We ran LDA on ScGeIO6 (No. 149) (at the lattice parameters of ScPbIO6) and found that its median energy of optical transitions is 5.923 eV.
We ran GGA-PBEsol on KAlO2 (Pbca) (+1.6% biaxial strain in the (001) plane, other dimensions held) and found that its ΔE vs. the undeformed cell is 3.137 meV/atom and its average in-plane stress (σxx + σyy)/2 (tensile > 0) is 2.149 GPa.
Experimentally, unstrained Y2Si2O7 (C2/m) has a volume of 12.92 Å³/atom (280 K, diffraction). When YDS (Y2Si2O7) (No. 227) (+0.5% uniaxial deformation along [110]) is calculated with PET-MAD-S 1.6 (machine-learned potential), the average volume per atom is 10 Å^3/atom.
When Ag3Zn2F7 (I4/mmm) is calculated with GGA-PBEsol, the harmonic average of the effective mass of holes over crystal directions is 3.596 mₑ.
We ran rVV10 on C10H10Br4N2Pt (No. 12) and found that its average volume per atom is 13 Å^3/atom.
We ran r²SCAN on magnesium indium telluride (MgIn2Te4) (No. 40) and found that its bulk elastic modulus is 25 GPa.
When Sc3Ru4Zn (No. 166) is calculated with HLE17, the electronic density of states near the Fermi level (within about 0.2 eV) is 0.654 states/eV per atom.
Experiment gives MnFe2Si (Fm-3m) a volume of 10.92 Å³/atom (diffraction). When MnFe2Si (No. 221) is calculated with GGA-PBEsol (remark: not the ground state), the average volume per atom is 11 Å^3/atom.